Simulation summary

We ran DD-RSH-CAM with spin-orbit coupling on NaPbI3 in R3c and found that its calculated band gap is 2.51 eV.

When LaBN2 in R-3c is calculated with DD-RSH-CAM with spin-orbit coupling, the calculated band gap is 3.38 eV.

We ran GW (G0W0 from r2SCAN) on monoclinic ZnS2O7 in C2/c and found that its calculated band gap is 8.52 eV.

We ran r2SCAN on orthorhombic TaPtSi in Pnma and found that its calculated band gap is 0.00 eV.

When trigonal LaRhTe in P3m1 is calculated with r2SCAN, the calculated band gap is 0.00 eV.

When orthorhombic LuYCl6 in Amm2 is calculated with HSE06, the calculated band gap is 4.81 eV.

We ran r2SCAN+U on monoclinic Cr2TaO6 in P2_1 and found that its calculated band gap is 0.10 eV.

We ran HSE06 on NaLiMgO2 in P3m1 and found that its calculated band gap is 4.64 eV.

When WMo(PO4)2 in Cm is calculated with r2SCAN, the calculated band gap is 0.88 eV.

We ran DD-r2SCANH with spin-orbit coupling on rhombohedral CaCdO2 in R-3m and found that its calculated band gap is 4.37 eV. Experiment gives Cd0.5Ca0.5O (alloy, Fm-3m) an optical gap of 2.83 eV.

When tetragonal CsNa2Pb2Cl7 in P4/mmm is calculated with HSE06, the calculated band gap is 2.74 eV.

When Cu3TaS4 in P-43m is calculated with r2SCAN, the calculated band gap is 0.65 eV. Measurements on it find a band gap of 2.83 eV (powder, optical spectroscopy).